First-principles data

We ran rigid-ion Morse (force field) on MgAl2O4 (Imma) (+1.2% biaxial strain in the (010) plane) and found that its V/N is 9.3 Å³ per atom. Experimentally, unstrained MgAl2O4 (Fd-3m) has a volume of 9.45 Å³/atom (diffraction).